Simulation summary

When orthorhombic Bi1 Mg2 Sb1 Sr1 [Cmcm] is calculated with Hartree-Fock, the Γ-point frequency of the computational cell's topmost phonon branch is 304.8 cm⁻¹.
We ran rVV10 on ZrSe2 [R-3m] (on the lattice of ZrS2) and found that its wavenumber of the lowest-lying optical phonon at the Brillouin zone centre (negative if imaginary) is 34.58 cm⁻¹.
We ran OFR2 on NaTiFeBiO6 [R3] and found that its density of states N(E) averaged over approximately E_F ± 0.4 eV is 0.502 states/eV per atom, its electron spin polarization in an energy window around E_F is -21.56 % and its maximum spin magnetic moment on a single atom is 2.572 μ_B.
When hexagonal Pt1 Ru5 [P-6m2] is calculated with r2SCAN+rVV10, the E_f is 0.01 eV per atom.
When orthorhombic C1 Ge3 Pb2 Zr2 [Pmm2] is calculated with HSE, the E_f is 0.46 eV per atom.
When RuMo3C2N2 [P-3m1] is calculated with MACE-MPA-0 (machine-learned potential), the G_H is 153.2 GPa, the Hill-averaged Young's modulus is 401.8 GPa, the elastic tensor component C11 is 551.9 GPa, the elastic tensor component C12 is 220.5 GPa, the elastic tensor component C13 is 253.7 GPa and the elastic tensor component C33 is 642.4 GPa.
When Heusler TiCo2Ga ((001)-plane biaxial strain: +4.5%, cell clamped out of plane) is calculated with r²SCAN (remark: doubtful), the density of states N(E) averaged over approximately E_F ± 0.2 eV is 0.454 states/eV per atom, the mean magnitude of the group velocity on the Fermi surface is 3.540 10⁵ m/s, the electron spin polarization in an energy window around E_F is 37.25 %, the maximum spin magnetic moment on a single atom is 0.960 μ_B, the total energy per atom referenced to zero strain is 58.18 meV per atom and the mean in-plane stress (negative in compression) is 15.15 GPa.
When triclinic Au2 Cs2 Hf1 S1 Se3 [P1] (using the Cs2Ag2HfSe3S cell parameters) is calculated with HSE, the calculated smallest valence-to-conduction band gap at the same k-point is 2.283 eV.
When tetragonal As1 Cd2 Cl1 [I-42d] is calculated with GGA-PBEsol (remark: doubtful), the static dielectric constant κ is 14.1.
We ran r2SCAN+rVV10 on orthorhombic B4 Ga1 Ti3 [Pmmm] (remark: doubtful: it includes the strain energy of another functional's geometry) and found that its E_f is -0.92 eV per atom.
We ran r²SCAN on orthorhombic Bi2 Mg1 Zn1 Zr2 [Imma] and found that its density of states N(E) averaged over approximately E_F ± 0.4 eV is 0.438 states/eV per atom, its Γ-point frequency of the computational cell's topmost phonon branch is 258.6 cm⁻¹ and its ΔH_mix relative to MgZrBi (P4/nmm) and ZnZrBi (P4/nmm) is 12.06 meV per atom.
We ran GGA-PBEsol on orthorhombic Br1 Cs1 F2 [Pnnm] (P = 2 GPa) and found that its volume per atom is 23.4 Å^3/atom.
When h-BN (P = 2 GPa) is calculated with HSE, the calculated energy band gap is 5.44 eV. Experimentally, BN (hexagonal, P63/mmc) at ambient pressure has a band gap of 6.4 eV (approximate).
We ran r²SCAN on tetragonal Al4 Ir1 Si2 Y1 [P4/mmm] and found that its E_f is -0.61 eV per atom.
When Au2CdZn3AlGaS8 [P1] is calculated with MACE-MPA-0 (machine-learned potential), the compression modulus is 47 GPa.
When monoclinic Cs1 Ir3 Rb2 S6 [Cm] is calculated with GGA-PBEsol (remark: without LO-TO splitting), the highest-frequency Γ mode without LO–TO splitting is 375 cm⁻¹.
We ran HSE on rhombohedral Cd1 Pb4 S1 Te4 [R-3m] (under uniaxial strain of +3% in the [1-100] direction, other dimensions fixed) and found that its wavenumber of the lowest-lying optical phonon at the Brillouin zone centre (negative if imaginary) is -34.00 cm⁻¹.
When Al5P2As3 [C2] is calculated with GFN1-xTB (tight binding) (remark: without LO-TO splitting), the highest-frequency Γ mode without LO–TO splitting is 406 cm⁻¹.
When La2YO3 [C2/m] is calculated with MS-PBEl, the calculated energy band gap is 0.00 eV.
We ran PET-OMAD-S (machine-learned potential) on Sn6PbSi3 [R3m] (on the lattice of Sn6GeSi3) (remark: without LO-TO splitting) and found that its highest-frequency Γ mode without LO–TO splitting is 364 cm⁻¹.
We ran GGA-PBEsol on cubic Co1 Cu1 Mo6 [Pm-3] and found that its elastic tensor component C44 is 72.96 GPa, its Poisson's ratio (Voigt–Reuss–Hill average) is 0.324, its speed of sound (longitudinal, polycrystalline) is 6.219 km/s, its transverse sound velocity v_t of the polycrystalline aggregate is 3.170 km/s and its Debye temperature (elastic) is 436.7 K.
When trigonal Pd1 Pt1 S1 Te3 [P3m1] is calculated with rVV10, the density of states N(E) averaged over approximately E_F ± 0.2 eV is 0.538 states/eV per atom.
When orthorhombic Ba1 O5 Sr1 Zn3 [Amm2] is calculated with HSE (remark: doubtful), the calculated energy band gap is 1.28 eV.
When Na2InBiI6 [R3] is calculated with GGA-PBEsol (remark: doubtful), the m_e* is 0.53 m_e.
We ran HSE on chalcopyrite CdSnAs2 (+1.6% biaxial strain parallel to (110)) and found that its calculated smallest valence-to-conduction band gap at the same k-point is 0.177 eV, its total energy per atom referenced to zero strain is 4.678 meV per atom and its mean in-plane stress (negative in compression) is 1.751 GPa. In the lab, unstrained CdSnAs2 (chalcopyrite, I-42d) shows a band gap of 0.26 eV.
When rhombohedral H3 I1 S1 [R3m] is calculated with DD-r2SCANH, the calculated energy band gap is 5.80 eV.
We ran r2SCAN+D3(BJ) on monoclinic ordered PtS0.5Se1.5 [Cm] (P = 4 GPa) and found that its lattice parameter a is 11.47 Å, its b is 3.681 Å, its cell parameter along the c axis is 6.370 Å, its crystal density is 9.792 g/cm^3, its avg. NN distance r_NN is 2.446 Å and its shortest center-to-vertex distance in the Pt coordination polyhedron is 2.397 Å.
When NiCu4Sn [F-43m] is calculated with r²SCAN, the density of states N(E) averaged over approximately E_F ± 0.2 eV is 0.570 states/eV per atom.
When AuGa2 [Ibam] is calculated with HSE03, the volume per atom is 18.1 Å^3/atom. In experiments on AuGa2 (Fm-3m), the volume is 18.57 Å³/atom (diffraction).
We ran GGA-PBEsol on tetragonal ordered MgS0.2Se0.8 [I4/mmm] (+1.5% biaxial strain parallel to (001)) (remark: without LO-TO splitting) and found that its highest-frequency Γ mode without LO–TO splitting is 327 cm⁻¹.
When tetragonal Ag1 Cu1 [I4_1/amd] is calculated with GGA-PBEsol, the electron-phonon resistivity at 300 K is 2.0 μΩ-cm.
We ran DFT-LDA on scheelite-type CaMoO4 (-1% uniaxial deformation along [001]) and found that its total energy per atom referenced to zero strain is 0.470 meV per atom and its uniaxial normal stress (compression negative) is -1.244 GPa.